compound & symmetry & system & experiment & method & result \\
\hline
orthorhombic cadmium aluminum oxide (CdAl$_{2}$O$_{4}$) & Imma & +4.5% biaxial strain in the (001) plane, other dimensions held & - & HSE06 & average electron effective mass 0.29 m0 \\
tetragonal ordered Cd$_{0.6}$Zn$_{0.4}$S$_{0.6}$Te$_{0.4}$ & I-4m2 & - & - & LDA & calculated min. direct gap 0.415 eV \\
monoclinic YCuSe$_{2}$ (yttrium copper selenide) & C2/m & - & - & PBEsol & atomic volume 22.1 A^3/atom \\
tetragonal K$_{2}$Mg$_{2}$SbBi & P4mm & - & - & HSE06 & mass per unit volume 3.857 g/cm^3; average nearest-neighbor distance ⟨d$_{NN}$⟩ 3.179 Å; unit-cell edge length a 4.856 Å; c 8.354 Å; mean bond length between the Mg site and its 4 nearest neighbours 2.954 Å \\
cubic sodium metatantalate & Pm-3m & - & volume = 12.15 Å³/atom (diffraction) & PBEsol & atomic volume 12.3 A^3/atom \\
monoclinic Hf$_{2}$W intermetallic & C2/m & - & - & PBEsol & atomic volume 19.2 A^3/atom \\
BaPdSiGe2 & I4mm, tetragonal & - & - & PET-OMAD-S (machine-learned potential) & minimum optical phonon frequency ω$_{min}$ at the Γ point (imaginary modes negative) 103.3 1/cm \\
NbTe & P63/mmc & - & - & PBEsol & average DOS within approximately ±0.2 eV of the Fermi level 0.723 states/eV per atom; average electron speed at the Fermi level 4.543 10⁵ m/s; polycrystalline shear modulus in the Voigt-Reuss-Hill approximation 68.50 GPa; E$_{Hill}$ 174.8 GPa; C$_{11}$ 168.7 GPa; C$_{12}$ 80.64 GPa \\